DFT results

Compound & Symmetry & Case & Functional & V/N [Å3/atom] & measured \\
\hline
SnO2 & P3121 & at 5 GPa & DFT-PBE & 14.4 & SnO2 (P42/mnm) at ambient pressure: volume 11.92 Å³/atom (diffraction) \\
ZnMg$_{2}$SnO$_{5}$ & P3m1 & - & rev-vdW-DF2 & 11.9 & - \\